First-principles data

rock-salt hafnium mononitride | rev-vdW-DF2 | calculated energy band gap: 0.00 eV; vs measured: band gap 0 eV (a metal, no gap)
yttrium tantalate(001) surface (P2₁, No. 4), t_film = 10.8 Å | DFT (PBE) | mean nearest-neighbor separation: 2.029 angstrom | slab thickness between the outermost nuclei: 9.703 angstrom | smallest interatomic separation: 1.950 angstrom
tungsten vanadium sulfide (WVS₄) (C2/m, No. 12), freestanding sheet, 1L | PBE+rVV10L | DOS within ~0.2 eV of E_F: 0.513 states/eV per atom
gold aluminum selenide (AuAlSe₂) (Pmn2₁, No. 31), freestanding sheet, 1L | DFT-LDA (remark: doubtful) | electron affinity (EA): 4.77 eV